PbSiCSn [P3m1] by rev-vdW-DF2 → a-axis length 3.283 Å, lattice parameter c 26.06 Å, crystallographic density Dx 7.496 g/cm3, nearest-neighbor distance averaged over all atoms 2.453 Å, shortest C–X distance (X in the first shell) 1.941 Å, distance from carbon to the furthest atom in its first coordination sphere 2.211 Å
Dy3Mn7BC [P63/mmc] by DFT-PBE → a-axis length 5.266 Å, lattice parameter c 14.24 Å
HgZn₂MgSe₄ [Pmm2], -0.5% isotropic strain within the (001) plane by DFT-PBE → a-axis length 4.160 Å, length of lattice vector b 8.290 Å, lattice parameter c 6.024 Å, crystallographic density Dx 5.368 g/cm3, nearest-neighbor distance averaged over all atoms 2.530 Å, shortest Mg–X distance (X in the first shell) 2.583 Å
TiScC₂ [R3̄m], uniaxial strain ε = -2% along [0001] by DFT-PBEsol → a-axis length 3.156 Å, lattice parameter c 15.26 Å, crystallographic density Dx 4.424 g/cm3, nearest-neighbor distance averaged over all atoms 2.194 Å, shortest Ti–X distance (X in the first shell) 2.165 Å, distance from titanium to the furthest atom in its first coordination sphere 2.165 Å
tetragonal WSi₂ [I4/mmm] by DFT-PBE → a-axis length 3.229 Å, lattice parameter c 7.869 Å, crystallographic density Dx 9.714 g/cm3, nearest-neighbor distance averaged over all atoms 2.613 Å [observed: a = 3.211, c = 7.868 Å (C11), density 9870 kg/m³ (C11b)]
Al₂Ga₂SbAs₃ [R3m], +3% isotropic strain within the (112̄0) plane by DFT-PBEsol → a-axis length 8.344 Å, lattice parameter c 20.66 Å, crystallographic density Dx 4.420 g/cm3, nearest-neighbor distance averaged over all atoms 2.514 Å, shortest Ga–X distance (X in the first shell) 2.498 Å, distance from gallium to the furthest atom in its first coordination sphere 2.643 Å
CrB-type HfAl [Cmcm] by DFT-r2SCAN → a-axis length 3.239 Å, length of lattice vector b 10.80 Å, lattice parameter c 4.275 Å, crystallographic density Dx 9.122 g/cm3, nearest-neighbor distance averaged over all atoms 2.741 Å [observed: a = 3.253, b = 10.822, c = 4.28 Å (on the paper's own axes), density 9.042 g/cm³ (X-ray)]
Cd2SSe [P3m1], P3m1 order with 50% unlike pairs by DFT-PBEsol → a-axis length 4.216 Å, lattice parameter c 13.77 Å, crystallographic density Dx 5.264 g/cm3, nearest-neighbor distance averaged over all atoms 2.555 Å